Simulation summary

Compound & Symmetry & Case & Theory & Remark & Result & measured \\
\hline
MoS$_2$ (molybdenum sulfide) & - & phosphorus-on-sulfur substitution in a sheet, 1 in 24 & GFN1-xTB (tight binding) & - & calculated maximum gap around the Fermi energy 1.169 eV; calculated E$_{gap}$ (HOMO-LUMO) 0.000 eV & - \\
Al$_2$NP & Cm, monoclinic & neutral phosphorus monovacancy, under -2.25% of biaxial strain in the (10-10) plane (on the ordered crystal's own axes), 32-atom cell & PBE & - & average outward displacement of the defect's nearest neighbors -0.233 Å; maximum atomic displacement in the host lattice 0.388 Å & - \\
1T-SnSSe & - & sheet, 3 layers & HSE06@PBE & doubtful & conduction band minimum below the vacuum level 5.56 eV & - \\
ZnO (zinc oxide) & P4$_2$/mnm, tetragonal & - & MACE-MPA-0 (machine-learned potential) & - & average volume per atom 13.0 A^3/atom & ZnO (P63mc): volume = 11.90 Å³/atom (293 K, diffraction) \\
L12 MnNi$_3$ (111) & - & 6.2 Å film & PBE & - & density of states N(E) averaged over approximately E$_F$ ± 0.2 eV 1.227 states/eV per atom; electron spin polarization in an energy window around E$_F$ -38.65 %; largest local magnetic moment (spin contribution) 3.666 μB & - \\
NbWGe$_2$Si$_2$ (010) & Amm2, orthorhombic & 7.0 Å film & PBE & - & avg. NN distance r$_{NN}$ 2.600 Å; geometric slab thickness excluding atomic radii 5.331 Å; minimum atomic pair distance r$_{min}$ 2.507 Å & - \\
Ta$_2$NbC$_3$ (tantalum niobium carbide) & Immm, orthorhombic & - & PET-OMat-S (machine-learned potential) & without LO-TO splitting & highest Γ-point phonon frequency 609 cm⁻¹ & - \\
EuTiO$_3$ (europium titanium oxide) & Pm-3m, cubic & - & PBEsol & - & magnetic moment 1.36 μB/atom & EuTiO3 (perovskite, slightly tetragonal at low temperature, I4/mcm): saturation moment per atom = 1.346 μB (powder, SQUID magnetometry) \\
InGaAlAs3 & Imm2 & (010) surface, 6.2 Å film & HSE06@PBE & - & calculated E$_{gap}$ 0.88 eV & - \\
SrSnF$_4$ (strontium tin fluoride) & R-3m, rhombohedral & oxygen-on-fluorine substitution (next to 3 Sn and 1 Sr), 1 in 16 & AM05 & - & calculated maximum gap around the Fermi energy 3.060 eV; calculated E$_{gap}$ (HOMO-LUMO) 0.000 eV & - \\
Hf$_4$TiCrC$_2$N$_4$ & Amm2, orthorhombic & - & PET-OMat-S (machine-learned potential) & - & E$_{form}$ -1.31 eV atom⁻¹ & - \\
RbBr & Pm-3m & (110) surface, 22.4 Å film & RPBE & - & conduction band minimum below the vacuum level 1.18 eV & - \\
chalcopyrite CuInSe$_2$ (110) & I-42d, tetragonal & 10.2 Å film & HSE06 & - & calculated smallest valence-to-conduction band gap at the same k-point 1.471 eV & bulk CuInSe2 (chalcopyrite, I-42d): band gap = 1.0 eV (direct) \\
ordered Al$_{0.75}$Ga$_{0.25}$Te$_{0.5}$Se$_{0.25}$S$_{0.25}$ & P3m1, trigonal & - & r2SCAN+rVV10 & - & directional harmonic mean hole mass ⟨1/m$_h$*⟩⁻¹ 0.290 m₀ & - \\
HfTa$_3$C$_4$ (hafnium tantalum carbide) & Pm-3m, cubic & oxygen-on-carbon substitution (next to 2 Hf and 4 Ta), 1 in 16 & r2SCAN & doubtful & substitution energy E$_{sub}$ -2.98 eV & - \\
1T-PtSe$_2$ & P-3m1, trigonal & sheet, 1 layer & MS2 & - & VBM depth below vacuum 5.80 eV & - \\
Cd2HgZn3Se3Te3 & P31m & - & PET-OMAD-S+D3(BJ) (machine-learned potential) & - & bulk modulus 52 GPa & - \\
intermetallic Ir$_2$RhCo$_9$ & P-62m, hexagonal & - & PET-OMat-S (machine-learned potential) & - & E$_{form}$ 0.04 eV atom⁻¹ & - \\
Cl$_5$IK$_2$Re & I4mm, no. 107 & - & HSE06 & doubtful: it includes the strain energy of another functional's geometry & ΔE$_{mix}$ vs. Fm-3m K$_2$ReI$_6$ and Fm-3m K$_2$ReCl$_6$ 17.03 meV per atom & - \\
CoPt & - & (001) film, about 9 Å thick ({10-10} on the underlying hexagonal axes), with Fe for the outermost Pt & PBE & - & density of states N(E) averaged over approximately E$_F$ ± 0.2 eV 0.948 states/eV per atom; electron spin polarization in an energy window around E$_F$ -62.89 %; largest local magnetic moment (spin contribution) 2.915 μB & - \\
beta-Ge$_3$N$_4$ (0001) & - & 6.2 Å film & PBEsol & - & VBM depth below vacuum 6.26 eV & - \\
Ti2C & R-3m & - & PBE+rVV10L & - & density of states N(E) averaged over approximately E$_F$ ± 0.2 eV 0.616 states/eV per atom; ⟨v$_F$⟩ 2.936 10⁵ m/s & - \\
WMoS3Se & Cm & sheet, 1 layer & LDA & - & directional harmonic mean hole mass ⟨1/m$_h$*⟩⁻¹ 0.520 m₀ & - \\
HfZr$_3$Ti$_2$N$_6$ (hafnium zirconium titanium nitride) & Cm, monoclinic & neutral nitrogen monovacancy (next to 2 Hf, 2 Ti and 2 Zr), 36-atom cell & PBEsol & - & density of states N(E) averaged over approximately E$_F$ ± 0.4 eV 0.390 states/eV per atom & - \\